First-principles data

Q: What does r²SCAN+D3(BJ) give for H2CuSiO4 [Pm]?
A: The max. atomic spin moment m_s is 0.650 μB.

Q: What does GGA-PBE give for Li2BiPO6 [R3, no. 146]?
A: The electron effective mass is 0.55 m₀.

Task: estimate the PBE0@PBE result for a 2D form of gallium monoselenide (GaSe) (+2.25% in-plane biaxial strain).
Answer: E_vac − E_CBM 3.59 eV

Q: What does GGA-PBE give for a 2D form of GeCrTe3 (+3.2% in-plane biaxial strain)?
A: The ionisation energy is 5.35 eV.

Q: What does PBE+U give for CsFeBO3 [P212121, no. 19]?
A: The net spin moment is 0.00 μB/atom.

Task: estimate the GGA-PBE result for Ta5NbN3 [Cm] (-1% biaxial strain in the (001) plane).
Answer: volume 13.3 Å^3/atom

Experiment gives InN (P63mc) a nanoindentation hardness of 8.8 GPa (295 K, nanoindentation on the basal faces) and a Debye temperature of 660 K (wurtzite, calorimetric, calorimetry). Experiment gives InN (P63mc) a C44 of 55 GPa (film, grazing-incidence inelastic x-ray scattering).
Q: What does GFN1-xTB (tight binding) give for wurtzite InN [P63mc]?
A: The C44 is 22.86 GPa, the Poisson's ratio (Voigt–Reuss–Hill average) is 0.335, the Vickers hardness predicted by an empirical model is 4.313 GPa, the longitudinal sound speed in the polycrystalline material is 4.326 km/s, the transverse sound velocity v_t of the polycrystalline aggregate is 2.156 km/s and the elastic-constant Debye temperature T_D is 277.9 K.

Q: What does r2SCAN meta-GGA give for Ge2SiN4 [I-42d, no. 122] (under biaxial strain of -2.25% in the (100) plane, other dimensions fixed)?
A: The half-trace of the in-plane stress tensor (compression negative) is -12.10 GPa.

Task: estimate the GGA-PBE result for CaCdZn10 [P6/mmm, no. 191] (under uniaxial strain of +2.4% in the [11-20] direction).
Answer: volume 17.7 Å^3/atom

Q: What does GGA-PBEsol give for BAl2AsSb2 [Cm, no. 8]?
A: The transverse sound velocity v_t of the polycrystalline aggregate is 3.027 km/s and the elastic-constant Debye temperature T_D is 351.8 K.

Task: estimate the GGA-PBEsol result for a 2D form of GeSb2S4 (remark: doubtful).
Answer: E_vac − E_CBM 4.98 eV

Q: What does optB88-vdW give for W2SeTe3 [P3m1, no. 156]?
A: The ΔH_f is -0.10 eV per atom.